DFT results

crystal; space group; theory; average volume per atom [Å³/atom]; lab value
V4O5F7; P1; r2SCAN+U; 12; -
Sr₂RhRuO₆; C2/m; r²SCAN; 13; -
K₆BrF₅; C2/m; r²SCAN; 22; -
Fr₃Ni₂F₇; I4/mmm; r2SCAN+U; 18; -
ZnIn2Se4; I-4; r2SCAN+rVV10; 27; volume 26.60 Å³/atom (diffraction)
Ba₂Pt₄In₃Ge; P-4m2; r²SCAN; 24; -
Bi₆SnO₁₂; R-3; r²SCAN; 15; -
CaCr₆S₈; R-3; r²SCAN; 18; -
ZrCoIr; Imma; r²SCAN; 16; -
Cr2C; Pnma; r²SCAN; 9; -
Y3IrPt2Sn3; P-62m; r²SCAN; 21; -
NaSbO2F2; P21/c; r²SCAN; 13; -